Simulation summary

Q: What does PBE give for TiNbCGe (space group R3m)?
A: The atomic volume is 14.2 Å^3/atom.

Task: estimate the PBEsol result for As1 Ga3 Sb2 (space group Imm2) (+0.8% (001) biaxial strain).
Answer: atomic volume 26.8 Å^3/atom

Task: estimate the PBEsol result for Nb2B (space group P-3m1).
Answer: atomic volume 14.3 Å^3/atom

Q: What does r2SCAN give for Cu2ZnSnSe4 (CZTSe) (space group I-42m) (+1% (100) biaxial strain)?
A: The atomic volume is 23.3 Å^3/atom.
Experiment gives unstrained Cu2ZnSnSe4 (I-42m) a volume of 22.93 Å³/atom (diffraction).

Task: estimate the PET-OMat-S+D3(BJ) (machine-learned potential) result for βII-lithium orthovanadate (at p = 3 GPa).
Answer: atomic volume 10.1 Å^3/atom
Measurements on Li3VO4 (Pmn21) at ambient pressure find a volume of 10.65 Å³/atom (diffraction).

Q: What does revPBE+D3(BJ) give for As2 Ga2 In2 P1 Sb1 (space group Pmm2)?
A: The atomic volume is 26.1 Å^3/atom.

Q: What does WC give for CsCl-type AgMg?
A: The atomic volume is 17.8 Å^3/atom.
In experiments on it, the volume is 16.85 Å³/atom (diffraction).

Task: estimate the r2SCAN result for Ir2 Nb1 O8 Ti1 (space group Cmmm) (at p = 4 GPa).
Answer: atomic volume 10.9 Å^3/atom

Q: What does PBEsol give for sinoite (disilicon dinitride oxide) (+1.2% (010) biaxial strain)?
A: The atomic volume is 12.2 Å^3/atom.
In the lab, unstrained Si2N2O (Cmc21) shows a volume of 11.76 Å³/atom (diffraction).

Q: What does PBEsol give for LaB6 (lanthanum hexaboride) (space group Pm-3m)?
A: The atomic volume is 10.1 Å^3/atom.
In the lab, it shows a volume of 10.26 Å³/atom (diffraction).

Q: What does SevenNet-l3i5 (machine-learned potential) give for O6 Ru1 Sr2 Ta1 (space group P4/mmm) (uniaxially strained by +0.75% along [110])?
A: The atomic volume is 13.1 Å^3/atom.

Task: estimate the PBE result for Cu2InAlSe4 (space group P-3m1) (+2.25% uniaxial strain along [11-20]).
Answer: atomic volume 25.2 Å^3/atom